RPBE run on L10 AlTi, uniaxial strain ε = -1% along [110] finished: density of states within about 0.2 eV of the Fermi level = 0.912 states/eV per atom, mean Fermi velocity = 3.681 10⁵ m/s, Drude plasma energy (mean over directions) = 4.773 eV, resistivity times mean free path, ρλ (mean over directions) = 9.035 10⁻¹⁶ Ω m², energy relative to the unstrained cell = 0.656 meV/atom, uniaxial stress, positive in tension = -1.108 GPa
LDA run on tetragonal Ni2CaP2 (I4/mmm, tetragonal), same cell size and shape as CaNi2Si2 finished: density of states within about 0.2 eV of the Fermi level = 0.456 states/eV per atom
r2SCAN run on trigonal Ti2HfCN2 (P3m1, trigonal) finished: density of states within about 0.2 eV of the Fermi level = 0.353 states/eV per atom
PBEsol run on hexagonal SnAuMg (P63mc, hexagonal) finished: density of states within about 0.2 eV of the Fermi level = 0.344 states/eV per atom, Drude plasma energy (mean over directions) = 6.015 eV, Drude plasma energy (in the basal plane) = 6.284 eV, Drude plasma energy (along c) = 5.438 eV, resistivity times mean free path, ρλ (mean over directions) = 13.53 10⁻¹⁶ Ω m², resistivity times mean free path, ρλ (in the basal plane) = 12.64 10⁻¹⁶ Ω m²
PBEsol run on Cu, (001) plane strained biaxially by +0.75% finished: density of states within about 0.2 eV of the Fermi level = 0.299 states/eV per atom, mean Fermi velocity = 10.86 10⁵ m/s, Drude plasma energy (mean over directions) = 9.075 eV, Drude plasma energy (in the basal plane) = 9.082 eV, Drude plasma energy (along c) = 9.060 eV, resistivity times mean free path, ρλ (mean over directions) = 6.537 10⁻¹⁶ Ω m² [experiment: unstrained Cu (Fm-3m): plasma energy 8.4 eV (300 K, infrared Drude fit), plasma energy 9.3 eV (bulk), plasma energy 9.3 eV (optical constants)]
PBEsol run on IrCuAl2 (P4/mmm) finished: density of states within about 0.2 eV of the Fermi level = 0.271 states/eV per atom, shear modulus (Hill average) = 81.81 GPa, Young's modulus (Hill average) = 213.2 GPa, elastic constant C11 = 265.3 GPa, elastic constant C12 = 134.5 GPa, elastic constant C13 = 152.5 GPa
PBEsol run on tetragonal YB2C2 (P4/mbm, tetragonal) finished: density of states within about 0.2 eV of the Fermi level = 0.176 states/eV per atom, shear modulus (Hill average) = 132.7 GPa, Young's modulus (Hill average) = 321.7 GPa, elastic constant C11 = 537.7 GPa, elastic constant C12 = 213.9 GPa, elastic constant C13 = 41.71 GPa [experiment: shear modulus 87 GPa (polycrystal), Young's modulus 207 GPa (polycrystal)]
PBE run on rock-salt HfC finished: density of states within about 0.2 eV of the Fermi level = 0.136 states/eV per atom